Simulation summary

Task: estimate the PBE result for Ga3LuO6 in #8.
Answer: E_f -2.28 eV/atom

Task: estimate the PBEsol result for Pb2MgS2Se in P3m1.
Answer: E_f -0.78 eV/atom

Q: What does r²SCAN give for AgAuCa2Sb4 in #115?
A: The E_f is -0.55 eV/atom.

Q: What does PBEsol give for CdRbCl3 in #186?
A: The E_f is -1.48 eV/atom.
When CdRbCl3 (Pnma) is measured, the formation enthalpy is -856.3 kJ/mol (by solution calorimetry).

Q: What does PBE+D3(BJ) give for Ti2ReMoS8 in P3m1?
A: The E_f is -0.99 eV/atom.

Q: What does r²SCAN give for Sb2Cl3Br3 in #6 (remark: doubtful: it includes the strain energy of another functional's geometry)?
A: The E_f is -0.83 eV/atom.

Q: What does PET-OMAD-S (machine-learned potential) give for Sn4PtTe10 in P-3m1 (remark: doubtful: it includes the strain energy of another functional's geometry)?
A: The E_f is -0.19 eV/atom.

Task: estimate the PBEsol result for Hg2AsI in #160.
Answer: E_f -0.13 eV/atom

Task: estimate the PET-OMAD-S (machine-learned potential) result for PbCdSTe in #160.
Answer: E_f -0.40 eV/atom

Task: estimate the PET-OMAD-S (machine-learned potential) result for Ti3HfSi2Ge2 in #6.
Answer: E_f -0.76 eV/atom

Q: What does WC give for RbCsSCl6 in #131?
A: The E_f is -1.30 eV/atom.

Task: estimate the PBEsol result for InAlPAs in R3m (remark: doubtful: it includes the strain energy of another functional's geometry).
Answer: E_f -0.33 eV/atom

Q: What does PBEsol+D3 give for Al4Se3S in #160?
A: The E_f is -0.75 eV/atom.

Task: estimate the MACE-MPA-0 (machine-learned potential) result for P5Br2 in R-3m (remark: doubtful: it includes the strain energy of another functional's geometry).
Answer: E_f 0.18 eV/atom

Task: estimate the r2SCAN+rVV10 result for Ni5Zr in #216.
Answer: E_f -0.29 eV/atom
Experimentally, it has a formation enthalpy of -210 kJ/mol.

Q: What does PBE give for Ga10Co3Sc2 in #127?
A: The E_f is -0.38 eV/atom.